According to MS-PBEl, the palladium iridium telluride Pd3IrTe6 [Cm, No. 8] (remark: doubtful: it includes the strain energy of another functional's geometry) has a formation energy of -0.29 eV/atom. At the DFT-r2SCAN level, PtNi2Sn4 intermetallic [R-3m, No. 166] shows a formation energy of -0.31 eV/atom. According to MS2, Mg6ZnGa2 intermetallic [P-62m, No. 189] (remark: doubtful: it includes the strain energy of another functional's geometry) has a formation energy of -0.10 eV/atom. According to DFT-r2SCAN, the lead tin selenide PbSn4Se5 [R-3m, No. 166] has a formation energy of -0.46 eV/atom. According to DFT-r2SCAN, SrPdZnAsSb [P4/nmm, No. 129] has a formation energy of -0.70 eV/atom. At the optPBE-vdW level, CuGe2P3 [Cc] shows a formation energy of -0.10 eV/atom. At the DFT (LDA) level, C6H6N2OTe2 [P21, No. 4] (remark: doubtful: it includes the strain energy of another functional's geometry) shows a formation energy of -0.03 eV/atom. According to DFT-r2SCAN, the manganese telluride MnTe5 [Cmmm, No. 65] (remark: not the ground state) has a formation energy of -0.16 eV/atom. At the DFT-PBEsol level, CdHg3Pb2Si2P8 [C2] shows a formation energy of 0.04 eV/atom. According to r2SCAN+D4, the sodium uranium oxide Na4UO5 [I4/m, No. 87] has a formation energy of -2.55 eV/atom. In experiments on it, the formation enthalpy is -2457 kJ/mol (298.15 K, assessed value quoted from a thermodynamic review). At the DFT-HSE06 level, the magnesium mercury zinc telluride Mg2HgZnTe4 [Cm, No. 8] (remark: doubtful: it includes the strain energy of another functional's geometry) shows a formation energy of -0.72 eV/atom. According to PBEsol+D3, the copper cadmium lead telluride Cu2CdPbTe4 [I-42m, No. 121] (remark: doubtful: it includes the strain energy of another functional's geometry) has a formation energy of -0.07 eV/atom. According to DFT-HSE06, Zr6GeSb2 [P-62m, No. 189] (P-62m order with 42% unlike pairs) (remark: doubtful: it includes the strain energy of another functional's geometry) has a formation energy of -0.76 eV/atom. According to optB88-vdW, HfTaSiGe [P21/m] has a formation energy of -0.38 eV/atom. At the DFT-PBEsol level, Ge5MgSe4Te2 [Pmm2, No. 25] shows a formation energy of -0.14 eV/atom. According to DFT (LDA), Fe3Pt intermetallic [Immm, No. 71] (remark: doubtful: it includes the strain energy of another functional's geometry) has a formation energy of 0.01 eV/atom. At the DFT-PBEsol level, AgCd6Sn intermetallic [P4/mmm, No. 123] shows a formation energy of 0.01 eV/atom. According to DFT-r2SCAN, Cd4S2SeTe [C2, No. 5] has a formation energy of -0.71 eV/atom. According to r2SCAN-L, the manganese gold cobalt germanide MnAuCoGe [F-43m, No. 216] has a formation energy of 0.14 eV/atom. At the DFT-r2SCAN level, Cu6Fe2GeS8 [P-4m2, No. 115] (remark: not the ground state) shows a formation energy of -0.43 eV/atom. According to DFT (LDA), AuIn intermetallic [P21/m, No. 11] (remark: doubtful: it includes the strain energy of another functional's geometry) has a formation energy of -0.22 eV/atom. As measured, AuIn (phase not stated) has a formation enthalpy of -10.8 kcal/mol (298.15 K). At the MACE-MPA-0 (machine-learned potential) level, Pt3TeSe5 [R3, No. 146] (remark: doubtful: it includes the strain energy of another functional's geometry) shows a formation energy of -0.37 eV/atom. At the DFT-HSE06 level, the magnesium cadmium zinc telluride MgCdZn4Te6 [P3m1, No. 156] shows a formation energy of -0.66 eV/atom. At the DFT-r2SCAN level, AgCuAuSn [Pmmm] shows a formation energy of 0.06 eV/atom.